Calculated properties

vdW-DF3-opt2 run on zinc blende CdSe [F-43m] finished: bulk modulus = 49 GPa [observed: CdSe (P63mc): bulk modulus = 53.2 GPa (ultrasonics)]
RPA run on rock-salt TiC [Fm-3m], on the r2SCAN structure finished: bulk modulus = 260 GPa [observed: bulk modulus = 242 GPa (NaCl structure, from elastic constants)]
r²SCAN+D4 run on Mn7SiO12 [I41/acd] finished: bulk modulus = 190 GPa
vdW-DF-cx run on PbHfO3 [Pbam] finished: bulk modulus = 140 GPa [observed: bulk modulus = 142 GPa (orthorhombic perovskite)]
r²SCAN+D4, Reuss's bound, as under hydrostatic pressure run on K2Mg(CO3)2 [R-3m] finished: bulk modulus = 57 GPa [observed: bulk modulus = 57 GPa (single crystal, synchrotron single-crystal XRD in a diamond-anvil cell)]
vdW-DF3-opt2 run on δ-AlO(OH) [Pmn2_1] finished: bulk modulus = 170 GPa [observed: bulk modulus = 152 GPa (powder, static compression)]
r2SCAN run on zircon-type DyVO4 finished: bulk modulus = 145 GPa [observed: bulk modulus = 118 GPa (powder, high-pressure X-ray diffraction in boron nitride)]
SCAN run on NaI [Fm-3m] finished: bulk modulus = 17 GPa [observed: bulk modulus = 15.1 GPa (NaCl structure, 298 K, adiabatic)]
revPBE run on skutterudite IrAs3 finished: bulk modulus = 124 GPa [observed: bulk modulus = 150 GPa (skutterudite)]
PBE0, Reuss's bound, as under hydrostatic pressure run on rhombohedral BiFeO3 [R3c] finished: bulk modulus = 91 GPa [observed: bulk modulus = 100 GPa (powder, synchrotron XRD in a diamond anvil cell at room temperature)]
r2SCAN run on zinc blende GaSb [F-43m] finished: bulk modulus = 53 GPa [observed: bulk modulus = 56.43 GPa]
r2SCAN run on fcc Ir finished: bulk modulus = 380 GPa [observed: bulk modulus = 355 GPa]
vdW-DF2 run on 2H-MoSe2 finished: bulk modulus = 38 GPa [observed: bulk modulus = 45.7 GPa (2H, high-pressure X-ray diffraction)]
RPBE run on Be3Mn4Si3O12S [P-43n] finished: bulk modulus = 103 GPa [observed: bulk modulus = 111 GPa (helvite, single crystal, single-crystal compression)]
PET-OMAD, Reuss's bound at 300 K, on a structure that the potential relaxed and DFT didn't run on γ-Ge3N4 finished: bulk modulus = 220 GPa [observed: bulk modulus = 322 GPa (laser ultrasonics)]
r²SCAN+D3 run on rock-salt SnTe [Fm-3m] finished: bulk modulus = 46 GPa [observed: bulk modulus = 45.7 GPa (cubic, single crystal, 80 K, from single-crystal elastic constants)]
r²SCANh run on monoclinic Cu2GeS3 finished: bulk modulus = 82 GPa
revTPSS run on zinc blende GaP [F-43m] finished: bulk modulus = 81 GPa [observed: bulk modulus = 89 GPa (cubic)]
RPBE run on pyrite-type NiS2 finished: bulk modulus = 80 GPa [observed: bulk modulus = 109 GPa (vaesite, isothermal, linear P-V fit to 4 GPa, static compression)]
AM05 run on rock salt SrSe finished: bulk modulus = 43 GPa [observed: bulk modulus = 43 GPa (rock-salt)]
HSE06+D3 run on Nb4AlC3 [P63/mmc] finished: bulk modulus = 258 GPa
PBE run on α-Al2O3 [R-3c] finished: bulk modulus = 230 GPa [observed: bulk modulus = 253 GPa (trigonal)]
vdW-DF-cx run on aragonite-type SrCO3 finished: bulk modulus = 63 GPa [observed: bulk modulus = 58 GPa (strontianite, diamond-anvil direct volume measurement)]
r²SCAN+rVV10, Reuss's bound at 300 K run on cubic LiI finished: bulk modulus = 19 GPa [observed: bulk modulus = 17.1 GPa (ultrasonics)]